How well do first-principles methods describe tetragonal TlSe?

Direct gap: calculated: LAK 1.33 eV; B3LYP, on the r2SCAN+rVV10 structure 1.53 eV; evGW0, on the r2SCAN+rVV10 structure 1.40 eV; HSE06 with spin-orbit coupling, on the r2SCAN+rVV10 structure 0.88 eV; BLYP 0.81 eV; G0W0@r2SCAN, on the r2SCAN+rVV10 structure 1.33 eV; HLE17, on the r2SCAN+rVV10 structure 1.05 eV; vdW-DF2 0.62 eV; SCAN 0.89 eV; HSE06+D3 0.91 eV; DFT (r2SCAN) 0.97 eV; hybrid DFT (HSE06) 1.23 eV; MS2 0.73 eV; mBJ 1.20 eV | expt.: 1.05 eV (smallest direct gap, along c, polarised optical measurement); 0.99 eV (smallest direct gap, in the basal plane, polarised optical measurement)